First-principles data

r2SCAN run on La2PtGe3 (P6/mmm) finished: mean atomic volume = 23.2 Å3/atom
r2SCAN run on Ti3SnO8 (P2) finished: mean atomic volume = 10.7 Å3/atom
r²SCAN+rVV10 run on Fe5Ge2 (C2/m) finished: mean atomic volume = 12.3 Å3/atom
r²SCAN+rVV10 run on Na4Sn3S8 (C2/c) finished: mean atomic volume = 23.9 Å3/atom
r2SCAN run on Ti2VIn (Fm-3m) finished: mean atomic volume = 17.5 Å3/atom
r2SCAN run on DyCuSn (P63mc) finished: mean atomic volume = 21.3 Å3/atom
r2SCAN run on TiSe5 (Cmcm) finished: mean atomic volume = 25.6 Å3/atom
r²SCAN+rVV10 run on MgAgBi (F-43m) finished: mean atomic volume = 24.4 Å3/atom
r2SCAN run on Sc6SbSe5 (C2/m) finished: mean atomic volume = 21.2 Å3/atom
r2SCAN run on LiCaFeN2 (C2/m) finished: mean atomic volume = 13.7 Å3/atom
r²SCAN+rVV10 run on AgZn2GaS4 (I-42m) finished: mean atomic volume = 20.2 Å3/atom
r2SCAN run on Fe7Co4Ga (P-1) finished: mean atomic volume = 11.7 Å3/atom
r²SCAN+rVV10 run on Sb2TeSe2 (R3m) finished: mean atomic volume = 29.0 Å3/atom; vs measured: volume = 28.79 Å³/atom (diffraction)
r²SCAN+rVV10 run on alpha-Si3N4 (P31c) finished: mean atomic volume = 10.4 Å3/atom; vs measured: volume = 10.49 Å³/atom (diffraction)
r2SCAN run on Rh2Cd5 (Pbam) finished: mean atomic volume = 18.9 Å3/atom
r2SCAN run on Ag2BeSnTe4 (I-4) finished: mean atomic volume = 30.3 Å3/atom